Computed values

Crystal  Space group  Case  Method  Remark  Volume [Å³/atom]  measured
Ba2PdAgC  P4/mmm  -  DFT-r2SCAN  -  27  -
CaRuPtSi2  #119  -  MACE-MPA-0 (machine-learned potential)  -  17  -
calcium bismuthide  #164  -  DFT-r2SCAN  doubtful: it relaxed to a cell whose proportions differ from the given one's by over 8%  36  -
AgCd2InO4  #121  -  HISS  -  16  -
FeMn2Pt2Ni4  #71  -  DFT-PBEsol  not the ground state  12  -
ordered SbSeBr0.75Cl0.25  #8  -  DFT (LDA)  -  28  -
ScRhZn4  #216  under uniaxial strain of +1.2% in the [001] direction  DFT-PBEsol  -  14  -
ordered K0.5Na0.5CuSe  #164  -  r2SCAN+D3(BJ)  -  21  -
Pd2AuIn2  P3m1  -  DFT (LDA)  -  18  -
CaMnSe2O8  #12  -  DFT-PBEsol  -  14  -
silica  #4  -  non-SCC DFTB (tight binding)  -  14  SiO2 (P3221): volume = 12.55 Å³/atom (diffraction)
ordered Cs0.5Rb1.5TlAgTe2  #6  -  DFT-r2SCAN  -  39  -